Computed values

According to HSE06, monoclinic Bi1 O4 Sc1 (P2/c, No. 13) has a theoretical direct band gap of 2.82 eV, a theoretical energy gap including spin-orbit interaction of 2.83 eV and a crystal density of 7.04 g/cm3.
At the r²SCAN level, BaLaCuO2(BO3) (P4bm) shows a theoretical direct band gap of 1.26 eV and a theoretical energy gap including spin-orbit interaction of 0.52 eV.
At the HSE06 level, rhombohedral B2 Ga1 Lu1 O6 (R-3, No. 148) shows a theoretical direct band gap of 7.07 eV.
At the HSE06 level, rhombohedral ordered Hg0.5Cd0.5Te0.5S0.5 (R3m, No. 160) shows a theoretical direct band gap of 0.31 eV.
At the HSE06 level, langasite-type BNGS shows a theoretical direct band gap of 5.36 eV, a theoretical energy gap including spin-orbit interaction of 5.25 eV, a crystal density of 5.02 g/cm3 and an energy above the lowest-energy combination of other phases of -12 meV/atom.
At the HSE06 level, orthorhombic F6 O9 Si2 Ti1 Y4 (Cmcm, No. 63) shows a theoretical direct band gap of 4.60 eV.
According to HSE06, monoclinic Gd1 Ni1 O2 (C2/m, No. 12) has a theoretical direct band gap of 2.81 eV, a crystal density of 6.39 g/cm3 and an energy above the lowest-energy combination of other phases of 120 meV/atom.
At the HSE06 level, cubic F3 Mg3 N1 (Pm-3m, No. 221) shows a theoretical direct band gap of 5.41 eV.
At the HSE06 level, monoclinic Ge1 Rb3 S3 (C2/m, No. 12) shows a theoretical direct band gap of 3.36 eV and a theoretical energy gap including spin-orbit interaction of 3.30 eV.
At the r²SCAN level, orthorhombic N3 V1 Zn2 (Cmc21, No. 36) shows a theoretical direct band gap of 1.62 eV. When N3 V1 Zn2 (alloy, P63mc) is measured, the band gap is 2.15 eV (film, optical transmittance edge).
At the HSE06 level, trigonal thulium oxysulfide (P-3m1, No. 164) (remark: 4f levels left out) shows a theoretical direct band gap of 4.27 eV.
According to HSE06, orthorhombic sodium ditungstate (Cmc21, No. 36) has a theoretical direct band gap of 3.86 eV.
At the HSE06 level, tetragonal In2 Li1 P1 Se2 (I-4m2, No. 119) shows a theoretical direct band gap of 1.88 eV and a crystal density of 4.52 g/cm3.
At the HSE06 level, rhombohedral ordered KBr0.5Cl0.5 (R-3m, No. 166) shows a theoretical direct band gap of 5.77 eV.
According to HSE06, Ca3GeN3 (R-3) has a theoretical direct band gap of 1.68 eV and a theoretical energy gap including spin-orbit interaction of 1.26 eV.
According to HSE06, HfTeSe4 (Cmc21) has a theoretical direct band gap of 0.69 eV.
According to HSE06, rhombohedral Ga2 O6 Sr3 (R-3, No. 148) has a theoretical direct band gap of 4.46 eV and a theoretical energy gap including spin-orbit interaction of 4.44 eV.
According to HSE06, tetragonal trimanganese tetraoxide (I41/amd, No. 141) has a theoretical direct band gap of 2.81 eV.
At the HSE06 level, monoclinic Br8 Hg3 Rb2 (C2/m, No. 12) shows a theoretical direct band gap of 3.67 eV and a theoretical energy gap including spin-orbit interaction of 3.45 eV.
At the HSE06 level, PbMgF6 (R-3) shows a theoretical direct band gap of 5.49 eV and a theoretical energy gap including spin-orbit interaction of 5.44 eV.
According to r2SCANh, Sm3AuO6 (P-1) (remark: 4f levels left out) has a theoretical direct band gap of 3.19 eV.
According to HSE06, tetragonal Cu1 Ga1 Se4 Sn1 (I-4, No. 82) has a theoretical direct band gap of 1.41 eV and a theoretical energy gap including spin-orbit interaction of 1.31 eV. In the lab, Cu1 Ga1 Se4 Sn1 (tetragonal) shows a band gap of 1.42 eV.
At the HSE06 level, monoclinic lithium triniobate (P21/c, No. 14) shows a theoretical direct band gap of 4.69 eV. Experiment gives it a band gap of 3.76 eV (powder, diffuse reflectance).
According to HSE06, rhombohedral magnesium hexafluorostannate (R-3, No. 148) has a theoretical direct band gap of 7.86 eV and a theoretical energy gap including spin-orbit interaction of 7.83 eV.
At the HSE06 level, hexagonal Ba1 C1 F2 O3 Zn1 (P63/m, No. 176) shows a theoretical direct band gap of 7.11 eV, a theoretical energy gap including spin-orbit interaction of 7.02 eV, a crystal density of 4.88 g/cm3 and an energy above the lowest-energy combination of other phases of 6 meV/atom.
According to HSE06, orthorhombic Fe1 O7 Sb3 (C2221, No. 20) has a theoretical direct band gap of 0.51 eV and a theoretical energy gap including spin-orbit interaction of 0.43 eV.
At the HSE06 level, orthorhombic Ba1 Cu1 La1 Se3 (Pnma, No. 62) shows a theoretical direct band gap of 1.66 eV.
At the HSE06 level, orthorhombic Ge1 O6 Rb2 Te1 (Imma, No. 74) shows a theoretical direct band gap of 1.79 eV and a theoretical energy gap including spin-orbit interaction of 1.71 eV.
According to PBE0, KSn(SO4)F (P-1) has a theoretical direct band gap of 5.82 eV, a theoretical energy gap including spin-orbit interaction of 5.79 eV, a crystal density of 3.24 g/cm3 and an energy above the lowest-energy combination of other phases of 24 meV/atom.
According to r2SCANh, monoclinic As1 Sb3 Te6 (P21/m, No. 11) has a theoretical direct band gap of 0.57 eV, a theoretical energy gap including spin-orbit interaction of 0.38 eV, a crystal density of 5.69 g/cm3 and an energy above the lowest-energy combination of other phases of 33 meV/atom.
According to r²SCAN, monoclinic lithium oxalate (P21/c, No. 14) has a theoretical direct band gap of 4.00 eV.
According to HSE06, trigonal Al1 O3 Sn1 (P-31m, No. 162) has a theoretical direct band gap of 3.47 eV and a theoretical energy gap including spin-orbit interaction of 3.47 eV.